Calculated properties

DFT (PBE) run on TmMn2Al10 [No. 63] finished: unit cell dimension a = 8.976 angstrom, unit-cell parameter b = 10.20 angstrom, unit-cell parameter c = 9.015 angstrom
DFT (PBEsol) run on macedonite (lead(II) titanate), biaxial ε_∥ = -1.6%, (001) plane finished: unit cell dimension a = 3.813 angstrom, unit-cell parameter c = 4.435 angstrom, calculated density = 7.806 g/cm3, average distance from each atom to its closest neighbor = 1.983 angstrom, d_min(Ti–first shell) = 1.759 angstrom, largest Ti–ligand distance in the first coordination shell = 1.957 angstrom [experimental value: unstrained PbTiO3 (P4mm): density 7.9 g/cm³ (single crystal); unstrained PbTiO3 (tetragonal perovskite, P4mm): a = 3.905 Å (293 K)]
r2SCAN meta-GGA run on tetragonal Ru2Ge3, biaxial ε_∥ = -0.75%, (001) plane finished: unit cell dimension a = 5.696 angstrom, unit-cell parameter c = 9.337 angstrom, calculated density = 9.209 g/cm3, average distance from each atom to its closest neighbor = 2.407 angstrom, d_min(Ru–first shell) = 2.382 angstrom, largest Ru–ligand distance in the first coordination shell = 2.719 angstrom [experimental value: unstrained Ru2Ge3 (orthorhombic Ru2Ge3 type, Pbcn): density 9.23 g/cm³ (X-ray density); unstrained Ru2Ge3 (tetragonal Ru2Si3 type, P-4c2): a = 5.709 Å (x-ray diffraction)]
DFT (PBEsol) run on K4CuAlF8 [C2/m], -2% biaxial strain in the (001) plane finished: unit cell dimension a = 13.73 angstrom, unit-cell parameter b = 3.749 angstrom, unit-cell parameter c = 8.705 angstrom, calculated density = 3.106 g/cm3, average distance from each atom to its closest neighbor = 2.102 angstrom, d_min(K–first shell) = 2.449 angstrom
DFT (PBE) run on IrCoSi2 [No. 4], uniaxially strained by -2.4% along [001] finished: unit cell dimension a = 4.649 angstrom, unit-cell parameter b = 4.669 angstrom, unit-cell parameter c = 4.514 angstrom, calculated density = 10.42 g/cm3, average distance from each atom to its closest neighbor = 2.364 angstrom, d_min(Si–first shell) = 2.319 angstrom
r2SCAN meta-GGA run on YSc2Ga2N5 [No. 44] finished: unit cell dimension a = 3.157 angstrom, unit-cell parameter b = 4.586 angstrom, unit-cell parameter c = 15.77 angstrom, calculated density = 5.650 g/cm3, average distance from each atom to its closest neighbor = 2.177 angstrom, d_min(Y–first shell) = 2.290 angstrom
r2SCAN meta-GGA run on Cd2V2O7 [C2/m] finished: unit cell dimension a = 7.058 angstrom, unit-cell parameter b = 9.063 angstrom, unit-cell parameter c = 5.005 angstrom, calculated density = 4.669 g/cm3, average distance from each atom to its closest neighbor = 1.808 angstrom, ∠(a, c) of the conventional cell = 102.9 ° [experimental value: a = 7.079, c = 4.976 Å (powder X-ray diffraction, on the paper's own axes)]
DFT (PBE) run on Ba2SnTiO6 [No. 123], biaxial ε_∥ = +1%, (110) plane finished: unit cell dimension a = 4.128 angstrom, unit-cell parameter c = 8.279 angstrom, calculated density = 6.323 g/cm3, average distance from each atom to its closest neighbor = 2.203 angstrom, d_min(O–first shell) = 1.986 angstrom, largest O–ligand distance in the first coordination shell = 2.154 angstrom